First-principles data

Calculations on CuPt-ordered Ga₀.₅Al₀.₅As with PBE yield a V/N of 23.8 Å³/atom.

With PET-MAD-S 1.6 (machine-learned potential), we obtain for 2H-CuAlO2 (space group P63/mmc) (+2.4% biaxial strain in the (0001) plane, other dimensions held) an E(ε) − E(0) of 13.00 meV atom⁻¹ and a mean in-plane normal stress in the tension-positive convention of 8.308 GPa.

With PBEsol, we obtain for Lu₃InN₄ (space group Cmmm, #65) a total energy with respect to the C2/m configuration with 42% unlike-atom pairs of 1.012 meV atom⁻¹.

With vdW-DF-cx, we obtain for MgHfO3 (space group R3m) an electron effective mass m* of 0.39 m_0.

With rev-vdW-DF2, we obtain for SiC (space group P-6m2, #187) (+1% uniaxial strain along [1-100]) a lowest zone-center optical phonon frequency (negative if imaginary) of 62.86 1/cm.

With PBEsol, we obtain for SiC₇ (space group P-43m, #215) (+1.6% biaxial strain in the (001) plane) an E(ε) − E(0) of 8.301 meV atom⁻¹ and a mean in-plane normal stress in the tension-positive convention of 12.35 GPa.

With optB88-vdW, we obtain for NbTa₂ReS₈ (space group P3m1, #156) an E_f of -1.10 eV atom⁻¹.

With PBE, we obtain for VW (space group Cmmm, #65) (-4.5% biaxial strain in the (001) plane) a calculated electronic band gap of 0.00 eV.

Calculations on AgCuNiSn (space group Pmm2, #25) (-1.5% uniaxial strain along [001]) with PET-OMat-S (machine-learned potential) yield a V/N of 15.4 Å³/atom.

Calculations on Ba2MnIn2O6 (space group I4/mmm) with PBE+U yield a net spin moment of 0.40 μ_B/atom.

With RPBE, we obtain for TaIr₂Ag (space group Fm-3m, #225) an E_f of -0.16 eV atom⁻¹.

With PBEsol, we obtain for Fe3Ni2 (space group P4/mmm) (-1% biaxial strain in the (001) plane) a mean density of states in a window of roughly ±0.2 eV centred on E_F of 0.698 states/eV per atom, a spin polarisation near the Fermi level of -8.17 %, a highest spin moment of any atom of 2.426 Bohr magnetons and a mean in-plane normal stress in the tension-positive convention of -3.378 GPa. Experiment gives unstrained Fe0.6Ni0.4 (alloy, Fm-3m) an ordered moment of 2.44 μB (polycrystal, for Fe, 298 K, disordered, neutron scattering).

With RPBE, we obtain for LaAgAl₃ (space group I4mm, #107) a mean density of states in a window of roughly ±0.2 eV centred on E_F of 0.277 states/eV per atom.

Calculations on Rb₃Y₂P₃ (space group R-3m, #166) with WC yield a mean density of states in a window of roughly ±0.2 eV centred on E_F of 0.496 states/eV per atom.

Calculations on CsAu3S2 (space group P-3m1) with PBE yield a harmonic mean of the directional hole effective masses of 0.675 m_0.

With r²SCAN, we obtain for MoP (space group P-6m2) (+2% biaxial strain in the (10-10) plane) a calculated electronic band gap of 0.00 eV. Experimentally, unstrained MoP (P-6m2) has a band gap of 0 eV (a metal, no gap).

With PBE, we obtain for anatase TiO2 (space group I41/amd) (-1.5% biaxial strain in the (001) plane) (remark: without LO-TO splitting) a highest Γ-point phonon frequency of 631 1/cm. Measurements on unstrained TiO2 (anatase, I41/amd) find a highest zone-centre phonon of 639 cm⁻¹ (powder, Raman).

Calculations on ZrSiO₄ (space group I-4m2, #119) with LDA (remark: doubtful) yield an electron effective mass m* of 1.07 m_0.

With LDA, we obtain for HfZr2TiN4 (space group Cmme) a mean density of states in a window of roughly ±0.4 eV centred on E_F of 0.351 states/eV per atom.

With MACE-MPA-0 (machine-learned potential), we obtain for InBi₅ (space group P-62m, #189) a V/N of 31.1 Å³/atom.

Calculations on NaHMn₂O₅ (space group Cm, #8) with SevenNet-0 (machine-learned potential) (remark: not the ground state) yield a V/N of 11.6 Å³/atom.

With PBEsol0, we obtain for CaTe₂ (space group Pa-3, #205) a calculated min. direct gap of 3.264 eV.

With MACE-MPA-0 (machine-learned potential), we obtain for Ta₅NbN₃ (space group Cm, #8) (+1% biaxial strain in the (001) plane) an E(ε) − E(0) of 3.297 meV atom⁻¹ and a mean in-plane normal stress in the tension-positive convention of 3.873 GPa.

Calculations on PtPd2Cd (space group C2/m) with PET-MAD-S 1.6 (machine-learned potential) yield a V/N of 16.0 Å³/atom.